Simulation summary

| Compound | Space group | Case | experiment | Method | Result |
|---|---|---|---|---|---|
| Ba2ZnGeO5 | Pmm2 | - | - | r2SCAN | average volume per atom 15.6 Å3/atom |
| Cs2AgYCl6 | Fm-3m, no. 225 | - | a = 10.693 Å (elpasolite (cubic K2NaAlF6 type), powder X-ray diffraction) | PBEsol | length of lattice vector a 10.57 Å; ρ 3.802 g cm⁻³; ⟨dNN⟩ 2.839 Å; shortest Cl nearest-neighbour distance 2.606 Å; d_max from Cl to its first coordination shell 2.678 Å |
| AuSi2N3 | Cmc21, no. 36 | (100) plane strained biaxially by +2.4%, remaining dimensions unchanged | - | r2SCAN | ⟨dNN⟩ 1.833 Å; shortest Si nearest-neighbour distance 1.767 Å; d_max from Si to its first coordination shell 1.815 Å |
| BiNbO4 | Cmmm, no. 65 | - | BiNbO4 (Pnna): optical gap = 3.08 eV (at an unstated temperature, by diffuse reflectance, on a polycrystal) | HSE06@PBE | calculated VBM–CBM gap 2.72 eV |